DFT results

Nb3Mo3PbGe (space group R3) by PET-OMAD-S (machine-learned potential) (remark: without LO-TO splitting) -> highest zone-center phonon 234 cm-1
Cs2UO4 (space group I4/mmm), +1.5% biaxial strain in the (001) plane by PBEsol (remark: without LO-TO splitting) -> highest zone-center phonon 676 cm-1
FePd (space group Pm-3m) by MEAM (force field) (remark: not the ground state; without LO-TO splitting) -> highest zone-center phonon 244 cm-1
CO2 (space group Pbcn), -1.5% (100) biaxial strain by PET-MAD-S 1.6+D3(BJ) (machine-learned potential) (remark: without LO-TO splitting) -> highest zone-center phonon 2323 cm-1 [measured: CO2 (alpha-CO2 (cubic), Pa-3): highest zone-centre phonon = 2344 cm⁻¹ (film, 65 K, infrared transmission spectroscopy)]
La2RhCuGe4 (space group Amm2) by SevenNet-0 (machine-learned potential) (remark: without LO-TO splitting) -> highest zone-center phonon 227 cm-1
Cu2ZnGeSe4 (space group Pmn21) by PET-OMat-S (machine-learned potential) (remark: without LO-TO splitting) -> highest zone-center phonon 255 cm-1
VCo5Al2 (space group R-3m) by MACE-MPA-0 (machine-learned potential) (remark: without LO-TO splitting) -> highest zone-center phonon 328 cm-1
NbNi3 (space group P63/mmc) by SevenNet-0 (machine-learned potential) (remark: without LO-TO splitting) -> highest zone-center phonon 253 cm-1
TiMoPbC (space group P63mc) by PET-OMat-S (machine-learned potential) (remark: without LO-TO splitting) -> highest zone-center phonon 606 cm-1
CuAg2VS3Se (space group Cm) by r2SCAN (remark: without LO-TO splitting) -> highest zone-center phonon 414 cm-1
Mg2PtSn (space group Cmc21) by MACE-MPA-0 (machine-learned potential) (remark: without LO-TO splitting) -> highest zone-center phonon 249 cm-1
ScCr2AlO6 (space group R3) by PBEsol (remark: without LO-TO splitting) -> highest zone-center phonon 652 cm-1